First-principles data

compound; space group; case; experiment; method; remark; result
Co4Pt3Pd2Ni; P4/mmm; -; -; MACE-MPA-0 (machine-learned potential); -; "VRH shear modulus G 92.31 GPa; E_Hill 240.7 GPa; stiffness matrix element C11 360.1 GPa; stiffness matrix element C12 98.17 GPa; stiffness matrix element C13 167.3 GPa; stiffness matrix element C33 258.6 GPa"
NiTa2S6; -; neutral sulfur-site vacancy (VS) (next to 1 Ni and 2 Ta) in a sheet, supercell size: 27 atoms; -; GGA-PBEsol; -; WF 5.58 eV
Ca2Y3LuO8; Cm; -; -; HSE; -; calculated E_gap 4.71 eV
Ga2NP; P1; Se substituting for P (site 2 of 2), 1 in 8; -; HSE; doubtful: it includes the strain energy of another functional's geometry; substitution energy 0.68 eV
La2Sb; P4/nmm; (101) face, 4.1 Å thick; -; r²SCAN; -; surface energy 0.94 J/m²
ScAu5; P-62m; substitutional cadmium on the gold site (CdAu) (next to 10 Au and 2 Sc), on 1 of 30 sublattice sites; -; HSE; -; density of states within about 0.4 eV of the Fermi energy 0.416 states/eV per atom
FeSeS; P213; -; -; HSE12s; -; "calculated max. energy gap near E_F 2.341 eV; calculated highest occupied to lowest unoccupied eigenvalue gap 2.341 eV"
Sn2GeSi; P-6m2; neutral lithium in an interstitial position (Li_i), supercell size: 32 atoms; -; r²SCAN; -; displacement d_max of the most displaced host atom 0.066 Å
Sn3Si4Ge7; R3; C substituting for Ge (site 2 of 3), 1 in 14; -; HSE; -; "calculated max. energy gap near E_F 0.700 eV; calculated highest occupied to lowest unoccupied eigenvalue gap 0.700 eV"
SrGe2As2; R-3m; 2D form, layer count 2; -; rev-vdW-DF2; -; electron affinity (EA) 4.14 eV
Y2Sc3InN6; Pmm2; neutral yttrium-site vacancy (VY) (site 1 of 2), 24-atom simulation cell, with respect to the elemental phases; -; r²SCAN-L; doubtful: it includes the strain energy of another functional's geometry; defect formation enthalpy ΔH_f 9.09 eV
BaSbO2Cl; Cmcm; (100) surface, 5.8 Å film; -; GGA-PBEsol; -; surface energy 0.69 J/m²
InSbSSe2; P3m1; 2D form, layer count 2; -; rVV10; doubtful; E_vac − E_VBM 5.15 eV
Fe4Co3; I4/mmm; -; -; DFT-LDA; -; "density of states within about 0.2 eV of the Fermi energy 0.820 states/eV per atom; spin polarization ratio near the Fermi energy -62.76 %; maximum atom-resolved spin moment 2.720 Bohr magnetons"
YAu2Al2; I4/mmm; neutral yttrium-site vacancy (VY), supercell size: 25 atoms; -; SCAN+rVV10; -; density of states within about 0.4 eV of the Fermi energy 0.465 states/eV per atom
Fe2PtAu; -; (110) surface slab, thickness ~8 Å, Li replacing the outermost Au atoms; -; GGA-PBEsol; -; total magnetic moment per atom 1.59 μB/atom
MgPd5Zn2; I4/mmm; (100) surface, 4.1 Å film; -; vdW-DF-C09; doubtful: it includes the strain energy of another functional's geometry; surface energy 1.89 J/m²
Fe6IrGa; R-3m; substitutional cadmium on the gallium site (CdGa), on 1 of 4 sublattice sites; -; MS1; -; "density of states within about 0.4 eV of the Fermi energy 0.633 states/eV per atom; spin polarization ratio near the Fermi energy -16.35 %; total magnetic moment per cell 62.88 Bohr magnetons; maximum atom-resolved spin moment 2.627 Bohr magnetons"
KZn4P3; R-3m; -; a = 4.045, c = 34.184 Å (200 K, diffraction); r²SCAN; -; "length of lattice vector a 4.017 Å; c-axis lattice parameter 34.22 Å"
AgCN4H4; P-1, No. 2; neutral nitrogen-on-silver antisite, periodic cell with 40 atoms; -; rVV10; doubtful: differences from other cells or methods may come from unequal k-meshes, smearings or other settings; maximum atom-resolved spin moment 0.738 Bohr magnetons
Mg2GaPN4; Pmn21; substitutional mercury on the gallium site (HgGa), on 1 of 4 sublattice sites; -; r²SCAN+D3(BJ); -; "total magnetic moment per cell 1 Bohr magnetons; maximum atom-resolved spin moment 0.308 Bohr magnetons"
Pd4Si; -; (101) surface slab, thickness ≈ 9 Å; -; HSEsol; -; WF 4.86 eV
Ta4C2SbAs; P-6m2; (11-20) face, 5.0 Å thick; -; r²SCAN; -; WF 4.31 eV
SnGe5; Pmm2; substitutional antimony on the germanium site (SbGe) (site 4 of 7), on 1 of 20 sublattice sites; -; r²SCAN-L; doubtful: it includes the strain energy of another functional's geometry; substitution energy 0.67 eV
AgIn2AsSe2; I-4m2; -; -; PET-OMAD-S (machine-learned potential); -; lowest zone-center optical phonon frequency (negative if imaginary) 37.30 cm-1
BaRa3Te4; Pm-3m; -; -; HSEsol+SOC; -; K_0 31 GPa
La2PtSe; P63/mmc; (11-20) face, 6.2 Å thick; -; r²SCAN; -; E_vac − E_VBM 2.85 eV
YRuCo2Ga4; R-3m; (10-10) face, 3.5 Å thick; -; HSE12s; -; calculated E_gap 0.00 eV
Hf2PtGa2; C2/m; -; -; WC; -; density of states within about 0.2 eV of the Fermi energy 0.676 states/eV per atom
Ti3TaC3; Cmcm; -; -; GGA-PBEsol; -; cell volume per atom 11.4 Å³/atom
2H-ScCuO2; -; substitutional chromium on the scandium site (CrSc), Cr doping level: 12.5%; -; PBEsol+DMFT; -; "largest local d moment surviving at long times in the paramagnet 2.949 Bohr magnetons; largest instantaneous d-electron local moment 3.081 Bohr magnetons"
La2Ni2SbP; P-6m2; substitutional copper on the nickel site (CuNi) (next to 3 Sb), on 1 of 8 sublattice sites; -; TASK; -; density of states within about 0.4 eV of the Fermi energy 0.484 states/eV per atom